TiNbCo4Al2 (P4/mmm) / PET-OMat-S (machine-learned potential) / G_VRH: 108.3 GPa / VRH Young's modulus: 270.5 GPa / C11: 325.1 GPa / C12: 103.7 GPa / C13: 108.7 GPa / C33: 319.6 GPa
Sn2PbSeTe2 (P-3m1) / PET-OMAD-S (machine-learned potential) / G_VRH: 23.24 GPa / VRH Young's modulus: 59.33 GPa / C11: 74.48 GPa / C12: 23.67 GPa / C13: 35.77 GPa / C33: 58.28 GPa
GaAs / DFT (PBEsol) / G_VRH: 43.24 GPa / VRH Young's modulus: 107.5 GPa / C11: 109.7 GPa / C12: 49.53 GPa / C44: 55.16 GPa [experiment: shear modulus = 46.6 GPa, Young's modulus = 117 GPa, C11 = 118.8 GPa (single crystal, 293 K, ultrasonic), C12 = 53.84 GPa (zincblende, single crystal, 298 K, adiabatic), C44 = 59.4 GPa (at room temperature, on a single crystal)]
BaPbNb2O6 (P4mm) / MACE-MPA-0 (machine-learned potential) / G_VRH: 57.94 GPa / VRH Young's modulus: 154.7 GPa / Poisson's ratio (Voigt–Reuss–Hill average): 0.335 / polycrystalline longitudinal sound velocity: 5.641 km s⁻¹ / S-wave velocity of the polycrystalline material: 2.810 km s⁻¹ / Debye temperature derived from elastic moduli: 387.9 K
V3Al (Pm-3n) / PET-OMAD-S (machine-learned potential) (remark: doubtful: the cell is unstable against strain in DFT) / G_VRH: 27.40 GPa / VRH Young's modulus: 77.46 GPa / C11: 177.5 GPa / C12: 135.2 GPa / C44: 32.56 GPa / Poisson's ratio (Voigt–Reuss–Hill average): 0.413
ZrGeO4 (Pmn2_1) / rigid-ion Morse (force field) / G_VRH: 120.7 GPa / VRH Young's modulus: 315.2 GPa / Poisson's ratio (Voigt–Reuss–Hill average): 0.305 / polycrystalline longitudinal sound velocity: 8.699 km s⁻¹ / S-wave velocity of the polycrystalline material: 4.606 km s⁻¹ / Debye temperature derived from elastic moduli: 687.5 K
Zr2TaCo2Si3 (Cmc2_1) / PET-OMat-S (machine-learned potential) / G_VRH: 101.1 GPa / VRH Young's modulus: 253.7 GPa / Poisson's ratio (Voigt–Reuss–Hill average): 0.254 / polycrystalline longitudinal sound velocity: 6.253 km s⁻¹ / S-wave velocity of the polycrystalline material: 3.590 km s⁻¹ / Debye temperature derived from elastic moduli: 481.8 K
Ga2AlSbAs2 (Imm2) / MACE-MPA-0 (machine-learned potential) / G_VRH: 28.40 GPa / VRH Young's modulus: 73.07 GPa
AuGaBr4 (C2/m) / PBE+D3(BJ) / G_VRH: 7.40 GPa / VRH Young's modulus: 18.82 GPa / Poisson's ratio (Voigt–Reuss–Hill average): 0.273
NdLa (R-3m) / MACE-MPA-0 (machine-learned potential) / G_VRH: 18.08 GPa / VRH Young's modulus: 44.54 GPa / C11: 56.52 GPa / C12: 15.49 GPa / C13: 10.68 GPa / C33: 62.63 GPa
CdI2-type SnSe2 / PBE+D3(BJ) / G_VRH: 19.59 GPa / VRH Young's modulus: 49.38 GPa / C11: 102.8 GPa / C12: 28.36 GPa / C13: 17.96 GPa
cubic perovskite SrNbO3 (Pm-3m) / PET-MAD-S 1.6 (machine-learned potential) / G_VRH: 85.51 GPa / VRH Young's modulus: 221.4 GPa / C11: 362.4 GPa / C12: 88.44 GPa / C44: 61.77 GPa / Poisson's ratio (Voigt–Reuss–Hill average): 0.295
hexagonal-diamond Ge, relaxed from the hexagonal diamond structure / GFN1-xTB (tight binding) / G_VRH: 30.49 GPa / VRH Young's modulus: 79.85 GPa / C11: 113.5 GPa / C12: 55.85 GPa / C13: 40.57 GPa / C33: 127.5 GPa [experiment: Ge (Fd-3m): shear modulus = 54.8 GPa, Young's modulus = 133 GPa (polycrystal, 298 K)]
TlGaP2 (R3m) / MACE-MPA-0 (machine-learned potential) / G_VRH: 24.21 GPa / VRH Young's modulus: 64.69 GPa / C11: 96.68 GPa / C12: 44.97 GPa / C13: 45.54 GPa / C33: 131.3 GPa
Cu3PAs (Cmme) / PET-MAD-S 1.6 (machine-learned potential) / G_VRH: 27.91 GPa / VRH Young's modulus: 76.63 GPa
ordered InP0.75As0.25 (Amm2) / MACE-MPA-0+D3(BJ) (machine-learned potential) / G_VRH: 25.85 GPa / VRH Young's modulus: 68.88 GPa / Poisson's ratio (Voigt–Reuss–Hill average): 0.332 / HV (empirical estimate): 3.903 GPa / polycrystalline longitudinal sound velocity: 4.584 km s⁻¹ / S-wave velocity of the polycrystalline material: 2.297 km s⁻¹
WSi (P-6m2) / PET-OMat-S (machine-learned potential) / G_VRH: 77.37 GPa / VRH Young's modulus: 207.2 GPa / C11: 246.7 GPa / C12: 169.3 GPa / C13: 201.6 GPa / C33: 351.5 GPa
AgAlTe2 (R-3m) / PET-MAD-S 1.6 (machine-learned potential) / G_VRH: 24.15 GPa / VRH Young's modulus: 63.63 GPa / C11: 101.0 GPa / C12: 38.16 GPa / C13: 40.11 GPa / C33: 84.99 GPa
ordered Mg0.5Zn0.5GeO3 (R3) / rigid-ion Morse (force field) / G_VRH: 89.70 GPa / VRH Young's modulus: 232.4 GPa / C11: 383.4 GPa / C12: 147.9 GPa / C13: 88.82 GPa / C33: 309.1 GPa
ordered InP0.6As0.4 (Imm2) / GFN1-xTB (tight binding) / G_VRH: 20.55 GPa / VRH Young's modulus: 55.47 GPa / Poisson's ratio (Voigt–Reuss–Hill average): 0.349 / HV (empirical estimate): 3.104 GPa / polycrystalline longitudinal sound velocity: 4.212 km s⁻¹ / S-wave velocity of the polycrystalline material: 2.027 km s⁻¹
Ti2CdPb (I4/mmm) / PET-OMAD-S (machine-learned potential) / G_VRH: 38.62 GPa / VRH Young's modulus: 102.1 GPa / largest normal-mode wavenumber at the simulation cell's Brillouin-zone center: 246.9 cm⁻¹ / energy relative to the Pmmm ordering: -21.49 meV atom⁻¹
ordered Mg0.5Cd0.5Ga0.5Al1.5O4 (R3m) / MACE-MPA-0 (machine-learned potential) / G_VRH: 71.54 GPa / VRH Young's modulus: 188.0 GPa / C11: 285.1 GPa / C12: 113.0 GPa / C13: 98.82 GPa / C33: 326.4 GPa
ordered In0.75Ga0.25N (Pm) / r2SCAN+SOC / G_VRH: 65.67 GPa / VRH Young's modulus: 172.0 GPa / Poisson's ratio (Voigt–Reuss–Hill average): 0.309 / HV (empirical estimate): 9.916 GPa / polycrystalline longitudinal sound velocity: 5.938 km s⁻¹
YMg2 (P6/mmm) / PET-MAD-S 1.6 (machine-learned potential) / G_VRH: 22.71 GPa / VRH Young's modulus: 55.84 GPa / C11: 80.01 GPa / C12: 18.49 GPa / C13: 17.09 GPa / C33: 51.24 GPa